Calculated properties

Crystal	Symmetry	System	Method	Result	observed
GaInCu2Te4	I-42m	biaxial ε∥ = +1.5%, (001) plane	DFT-HSE06	calculated smallest direct gap 0.693 eV; energy relative to the unstrained cell 2.658 meV/atom; mean in-plane stress, positive in tension 0.959 GPa	GaInCu2Te4 (alloy, I-42d): band gap = 1.27 eV (film, optical absorption)
ZrCaP2O8	C2/m	fixed SrZrP2O8 cell	DFT-HSE06	calculated smallest direct gap 5.594 eV	-
Hg2Mg2Se3Te	R3m	biaxial ε∥ = -1%, (11-20) plane	DFT-HSE06	calculated smallest direct gap 0.798 eV; energy relative to the unstrained cell 1.371 meV/atom; mean in-plane stress, positive in tension -0.741 GPa	-
YCsO2	R-3m	-	DFT-PBEsol	calculated smallest direct gap 2.682 eV	-
Pb2Sn2S2TeSe	Pm	+2.4% axial strain in the [100] direction	evGW0@r²SCAN	calculated smallest direct gap 1.476 eV	-
Ga2BiLaO6	Imm2	-	optB88-vdW	calculated smallest direct gap 3.128 eV	-
SnCdO3	Cmcm	fixed SrSnO3 cell	HISS	calculated smallest direct gap 2.985 eV	unstrained SnCdO3 (Pnma): band gap = 3.0 eV (powder)
pyrochlore Ti2Lu2O7	Fd-3m	3 GPa	HSEsol	calculated smallest direct gap 4.308 eV	-
Mg2SrP2O8	P-3	-	mBJ	calculated smallest direct gap 8.086 eV	-
NbBiO4	Cmc21	-	DFT-HSE06	calculated smallest direct gap 3.926 eV	NbBiO4 (P-1): band gap = 3.36 eV (powder, diffuse reflectance)
MgLi2GeTe4	I-4	-	DFT-r2SCAN	calculated smallest direct gap 1.653 eV	-
SiGeO4	P2/c	-	DD-PBE0	calculated smallest direct gap 6.477 eV	-